When AgBiOS [P4/nmm] is calculated with r²SCAN+rVV10, the bulk modulus B_0 is 92 GPa. We ran GW (G0W0@r²SCAN) on SrCdO2 (strontium cadmium oxide) [R-3m, no. 166] and found that its calculated band gap is 3.41 eV. We ran r²SCAN+U on ZnCrF4 [C2/m] and found that its density ρ is 4.38 g/cm^3. When Hf4ZnC2N [R-3m, no. 166] is calculated with r²SCAN, the bulk modulus B_0 is 178 GPa. When KNbSe2 (potassium niobium selenide) [P-6m2, no. 187] is calculated with r²SCAN+rVV10, the atomic volume is 22.6 Å³/atom. When KNbSe2 (P63/mmc) is measured, the volume is 22.34 Å³/atom (diffraction). We ran HSE on rubidium metaphosphate [Cc, no. 9] and found that its atomic volume is 18.4 Å³/atom. In experiments on RbPO3 (P21/c), the volume is 16.50 Å³/atom (diffraction). We ran r²SCAN+D4 on Si4H9Cl5 [P1, no. 1] and found that its atomic volume is 18.5 Å³/atom. We ran GGA-PBE on NaEu3GdS5 (sodium europium gadolinium sulfide) [Cm, no. 8] and found that its atomic volume is 24.4 Å³/atom. We ran r²SCAN+U on BaNiO2 (barium nickel oxide) [R-3m, no. 166] and found that its density ρ is 6.75 g/cm^3 and its energy above the lowest-energy combination of other phases is 308 meV atom⁻¹. We ran r²SCAN on KLaO2 [P63/mmc] (no spin) and found that its density ρ is 4.86 g/cm^3 and its cohesion energy is 5.35 eV atom⁻¹. As measured, KLaO2 (α-NaFeO2 type, R-3m) has a density of 4.68 g/cm³ (powder, directly measured, not X-ray density). When AlB3O6 [P1] is calculated with r²SCAN, the density ρ is 3.12 g/cm^3, the energy above the lowest-energy combination of other phases is 82 meV atom⁻¹ and the cohesion energy is 6.59 eV atom⁻¹. When CsErO(OH)2 [Cmc21] is calculated with r²SCAN, the density ρ is 5.70 g/cm^3 and the energy above the lowest-energy combination of other phases is 117 meV atom⁻¹.